Calculated properties

## Pb4SnS3Se2 (Imm2, #44), -2% (100) biaxial strain
GW (G0W0@HSE06) results
remark: doubtful: the gap is so narrow that the bands may be crossed or inverted
theoretical band gap: 0.13 eV

## HfPtSi (F-43m), +2% uniaxial strain along [001]
LDA results
theoretical band gap: 1.26 eV

## 2H beta-gallium(II) selenide, starting from the P63/mmc structure
rev-vdW-DF2 results
volume: 25.0 Å³ per atom
measured: volume 24.24 Å³/atom (diffraction)

## HfAl5 (Cmmm), +1% uniaxial strain along [001]
HSE results
theoretical band gap: 0.00 eV

## Be2CuGaSe4 (I-42m, #121)
GGA-PBEsol results
energy of formation: -0.61 eV per atom

## TiMoGeC3 (P3m1, #156), +1.6% (0001) biaxial strain, out-of-plane dimension fixed
PET-MAD-S 1.6 (machine-learned potential) results
remark: without LO-TO splitting
top optical phonon: 689 cm⁻¹

## HfZr3Zn2 (P4mm, #99), using the HfZr3Cu2 cell parameters
AM05 results
density of states within about 0.2 eV of the Fermi level: 0.997 states/eV per atom

## Ag2PbGeS2Se2 (C2, #5)
r²SCAN results
hole mass (harmonic mean over directions): 0.583 m_e
shear modulus (Hill average): 12.92 GPa
Young's modulus (Hill average): 34.60 GPa
Poisson's ratio (Hill average): 0.339
longitudinal speed of sound in a polycrystal: 2.959 km/s

## TiPdNiSi (F-43m, #216)
r²SCAN results
energy of formation: -0.56 eV per atom

## Zr4Hf3TiGe4 (I-42m, #121)
PET-MAD-S 1.6 (machine-learned potential) results
shear modulus (Hill average): 36.59 GPa
Young's modulus (Hill average): 98.67 GPa
elastic constant C11: 190.2 GPa
elastic constant C12: 44.03 GPa
elastic constant C13: 72.89 GPa
elastic constant C33: 227.0 GPa

## reidite (ZrSiO4) (I41/a), at 15 GPa
HSE results
theoretical band gap: 6.19 eV
measured: ZrSiO4 (phase not stated) at ambient pressure: band gap 6.5 eV

## Li2H4O2BrI (Pmm2, #25), -1% [001] uniaxial strain
LDA results
theoretical smallest direct gap: 3.954 eV

## MgZrZn2 (Amm2, #38)
r²SCAN results
volume: 18.0 Å³ per atom

## Sc3Al2GaN6 (P3m1, #156)
HISS results
theoretical smallest direct gap: 4.692 eV

## MgIn2SnAs4 (I-42m, #121), +1% (001) biaxial strain
r²SCAN results
lowest optical phonon at the zone centre (negative if imaginary): 61.97 cm⁻¹

## RuNi3Ge2 (P4mm)
HSE results
theoretical band gap: 0.00 eV

## HfPt2Si2 (I4/mmm, #139)
r²SCAN results
volume: 15.9 Å³ per atom

## CuAgS2C2O6F6 (R3, #146)
rVV10 results
remark: doubtful: the cell and its end members may not have kept one structure
energy of mixing from AgSCO3F3 and CuSCO3F3 in the R-3 structure: 1.996 meV/atom

## L10 MnPd, -0.75% [110] uniaxial strain
GGA-PBEsol results
volume: 14.2 Å³ per atom
measured: unstrained MnPd (P4/mmm): volume 14.84 Å³/atom (diffraction)

## SrMg5Sb4 (P-3m1)
r2SCAN0 results
theoretical smallest direct gap: 2.744 eV

## Ba2Ca2ZnCdS6 (Amm2, #38)
GGA-PBEsol results
remark: doubtful: the cell and its end members may not have kept one structure
energy of mixing from BaCaZnS3 and BaCaCdS3 in the Cmcm structure: 2.018 meV/atom

## Cd3HgSe4 (R3m, #160)
SevenNet-0 (machine-learned potential) results
lowest optical phonon at the zone centre (negative if imaginary): 21.83 cm⁻¹

## Hf3TiS8 (C2/m, #12)
r²SCAN results
density: 5.433 g/cm³
mean distance to the nearest neighbour: 2.462 Å
lattice constant a: 11.42 Å
lattice constant b: 7.256 Å
lattice constant c: 6.198 Å
β of the conventional cell: 90.21 °

## PdAuAgIn2 (P3m1), on the lattice of NiAuAgIn2
GGA-PBEsol results
density of states within about 0.2 eV of the Fermi level: 0.370 states/eV per atom